## AlCu2O4Sc (P-3m1, trigonal)
r2SCAN+D3(BJ)-ATM results
calculated bandgap: 2.22 eV

## AuPd5 (P4/mmm, tetragonal)
PET-OMat-S (machine-learned potential) results
formation energy per atom: -0.03 eV/atom

## B3Os2 (P63/mmc, hexagonal)
r²SCAN results
remark: without LO-TO splitting
highest phonon wavenumber at q = 0 (without LO–TO splitting): 749 cm-1

## NZnZr2 (C2/m, monoclinic)
r²SCAN results
density of states within about 0.4 eV of the Fermi energy: 0.439 states/eV per atom
highest Gamma-point phonon wavenumber of the calculated cell: 502.7 cm-1

## In3Ga2P4Sb (Cm)
MACE-MPA-0 (machine-learned potential) results
lowest optical-branch frequency at the BZ center (negative for an imaginary mode): 58.98 cm-1

## Ni2B (dinickel boride) (C2/m, monoclinic)
PET-OMat-S (machine-learned potential) results
G_Hill: 86.86 GPa
aggregate Young's modulus Y (VRH): 231.8 GPa
Poisson's ratio (Voigt–Reuss–Hill average): 0.335
aggregate compressional wave velocity V_P: 6.631 km/s
S-wave velocity of the polycrystalline material: 3.306 km/s
Debye temperature Θ_D from the average sound velocity: 532.3 K

## 1T-TaS2 (P-3m1)
HSE06+D3(BJ) results
remark: without LO-TO splitting
highest phonon wavenumber at q = 0 (without LO–TO splitting): 400 cm-1
observed: TaS2 (2H, P63/mmc): highest zone-centre phonon 404 cm⁻¹ (single crystal, 300 K, Raman spectroscopy)

## HfIn6Mg2Zr3 (I4mm, tetragonal), at 4.5 GPa
PET-OMAD-S (machine-learned potential) results
remark: without LO-TO splitting
highest phonon wavenumber at q = 0 (without LO–TO splitting): 277 cm-1